Computed values

hcp Zn
functional: DFT-PBE
average volume per atom: 15 Å^3/atom
lab value: volume 15.21 Å³/atom (diffraction)

SrCaHgSn [I4̄m2]
functional: BLYP
average volume per atom: 32 Å^3/atom